Computed values

crystal  space group  system  observed  method  result
cubic Ta3AlC  Pm-3m, No. 221  -  -  optB88-vdW  density of electronic states g(E) within roughly 0.2 eV on either side of the Fermi level 1.395 states/eV per atom
bcc W  -  biaxially strained by -1% in the (111) plane  W (Im-3m): product of resistivity and mean free path 10.1 10⁻¹⁶ Ω m² (film, by Fuchs' model, Fuchs-Sondheimer fit of resistivity against thickness); unstrained W (Im-3m): plasma energy 6.41 eV (Drude fit by eye to infrared optical constants), plasma energy 7 eV (infrared surface-wave interferometry)  DFT (PBE)  density of electronic states g(E) within roughly 0.2 eV on either side of the Fermi level 0.454 states/eV per atom; Fermi-surface average of vF 8.311 10⁵ m/s; isotropically averaged Drude plasma energy 7.900 eV; intraband plasma energy for polarisation parallel to the basal plane 7.900 eV; ωp ∥ c 7.901 eV; product of resistivity and electron mean free path, averaged over directions 7.728 10⁻¹⁶ Ω m²
NiRuAl2  P4/mmm  -  -  DFT (PBEsol)  density of electronic states g(E) within roughly 0.2 eV on either side of the Fermi level 0.346 states/eV per atom; Fermi-surface average of vF 5.357 10⁵ m/s; arithmetic mean of the Voigt and Reuss shear moduli 108.7 GPa; polycrystalline Young's modulus (Hill) 274.1 GPa; C11 303.6 GPa; C12 139.8 GPa
tetragonal InGa2PBi2  I-4m2, No. 119  -  -  DFT (LDA)  density of electronic states g(E) within roughly 0.2 eV on either side of the Fermi level 0.123 states/eV per atom